First-principles data

Compound  Space group  Case  Theory  Calculated band gap [eV]  experimental value
BaRa3Pd2O6  No. 5  -  r2SCAN+rVV10  0.20  -
Ti3Mo2Pd  No. 123  -  DFT-r2SCAN  0.00  -
MgPdO3  P6322  -  DD-PBE0  3.07  -
ZrHfZn4  F-43m  on the lattice of ZrTiZn4  DFT-HSE06  0.00  -
Na2LiRhCl6  No. 146  -  DFT-HSE06  3.72  -
CaCdCu4O6  Pmm2  -3% biaxial strain in the (100) plane  DFT-HSE06  0.00  -
BeCdSeTe  No. 25  -  DFT-HSE06  1.84  -
Ti7In  No. 225  -  MS-B86bl  0.00  -
AuBr3  No. 2  -  HSE06+D3  1.73  -
BaCo2F6  No. 162  +2.4% uniaxial strain along [11-20], other dimensions held  DFT-HSE06  5.07  -
Li2AuAs  Cmcm  -  DFT-HSE06  0.00  -
ordered W0.25Mo0.75Se2  No. 187  +1.5% uniaxial strain along [11-20]  rVV10  0.77  -
W2SnS3Se3  No. 8  -  r2SCAN+rVV10  0.48  -
Nb5MoCN5  P3m1  -  DFT-HSE06  0.00  -
B1 YN  -  +1.5% uniaxial strain along [001]  optB88-vdW  0.23  unstrained YN (Fm-3m): band gap = 1.5 eV
ZnNiP  No. 139  -  MVS  0.00  -
CuAl  Pm-3m  -  r2SCAN+rVV10  0.00  CuAl (body-centered orthorhombic): band gap = 0 eV (metallic, no gap)
MnRuNiGa  No. 119  -  DFT-HSE06  0.00  -
cubic perovskite BaMoO3  No. 221  +0.5% uniaxial strain along [001]  HSE12s  0.00  -
HfPt2Se5Te  No. 156  -2.4% biaxial strain in the (0001) plane  HISS  0.57  -
1T-NbSe2  No. 164  at 2 GPa  HSE06+D3(BJ)  0.00  NbSe2 (P63/mmc) at ambient pressure: band gap = 0 eV (a metal, no gap)
MgAg2SiTe4  No. 121  -3% biaxial strain in the (100) plane  DFT-HSE06  1.34  -
rock salt GaN  No. 225  -3% biaxial strain in the (111) plane, other dimensions held  TM  1.06  unstrained GaN (wurtzite, P63mc): band gap = 3.4 eV (optical)
AgCuZnSiSe4  No. 82  -  SOGGA11  0.61  -